Computed values

TPSS run on molybdenum tin telluride MoSnTe4 (P-6m2) (remark: doubtful: it includes the strain energy of another functional's geometry) finished: formation enthalpy = -0.09 eV/atom
DFT-PBEsol run on paraelectric LiNbO3 finished: formation enthalpy = -2.63 eV/atom; vs observed: LiNbO3 (rhombohedral, R3c): formation enthalpy = -1342 kJ/mol, or -2.782 eV/atom (powder, 298 K, oxide melt solution calorimetry with thermochemical cycle)
PET-OMat-S (machine-learned potential) run on Cr2BiBr2I (Pmm2) (remark: doubtful: it includes the strain energy of another functional's geometry) finished: formation enthalpy = -0.31 eV/atom
optB88-vdW run on titanium chromium niobium oxide TiCr2NbO8 (Cmmm) (remark: doubtful: it includes the strain energy of another functional's geometry) finished: formation enthalpy = -2.86 eV/atom
DFT (r2SCAN) run on HfSSe (P3m1), P3m1 order with 38% unlike pairs (remark: doubtful: it includes the strain energy of another functional's geometry) finished: formation enthalpy = -1.68 eV/atom
DFT-PBE run on w-AlN finished: formation enthalpy = -1.41 eV/atom; vs observed: formation enthalpy = -318.6 kJ/mol, or -1.651 eV/atom (hexagonal)
DFT (LDA) run on zirconium tantalum indium carbide ZrTaInC (P-6m2) (remark: doubtful: it includes the strain energy of another functional's geometry) finished: formation enthalpy = -0.64 eV/atom
DFT-PBEsol run on Au2CuSn3 (R-3c) finished: formation enthalpy = -0.16 eV/atom
DFT-PBE run on rubidium bismuth selenide RbBiSe2 (R-3m) finished: formation enthalpy = -0.79 eV/atom
DFT-PBEsol run on CaSeO4 (P6222) finished: formation enthalpy = -1.71 eV/atom; vs observed: CaSeO4 (phase not stated): formation enthalpy = -1112.1 kJ/mol (powder, 298 K, solution calorimetry)
DFT (r2SCAN) run on tin calcium hafnium oxide SnCaHf2O6 (Amm2) finished: formation enthalpy = -3.19 eV/atom
DFT (LDA) run on GePbC2 (P3m1) finished: formation enthalpy = 1.32 eV/atom
PET-MAD-S 1.6 (machine-learned potential) run on scandium thallium telluride ScTlTe2 (I4/mcm) finished: formation enthalpy = -0.96 eV/atom
DFT (LDA) run on Cs4P3Cl3 (Cm) (remark: doubtful: it includes the strain energy of another functional's geometry) finished: formation enthalpy = -1.16 eV/atom
SevenNet-l3i5 (machine-learned potential) run on SrPbZrSnO6 (Pm) finished: formation enthalpy = -2.30 eV/atom
DFT-PBE run on ordered In0.2Sc0.8N (R-3m) (remark: doubtful: it includes the strain energy of another functional's geometry) finished: formation enthalpy = -1.45 eV/atom
PBE+U run on copper indium manganese oxide CuInMn2O6 (C2/c) finished: formation enthalpy = -1.66 eV/atom
DFT (r2SCAN) run on W-Cu compound WCu (Pmma) (remark: doubtful: it includes the strain energy of another functional's geometry) finished: formation enthalpy = 0.38 eV/atom
DFT-PBE run on Hf2NbGeO8 (C2/m) finished: formation enthalpy = -2.59 eV/atom
DFT-PBE run on Ag4AsF (R-3m) finished: formation enthalpy = -0.23 eV/atom
MACE-MPA-0 (machine-learned potential) run on Co-Pt-Ni compound Co2PtNi (R3m) finished: formation enthalpy = 0.02 eV/atom
DFT-PBE run on ordered InTe0.5Se0.25S0.25 (Fmm2) finished: formation enthalpy = -0.35 eV/atom
DFT-PBEsol run on In4N3Sb (Pmm2) finished: formation enthalpy = 0.14 eV/atom
DFT (r2SCAN) run on Ag-Li compound AgLi (P4/mmm) finished: formation enthalpy = -0.17 eV/atom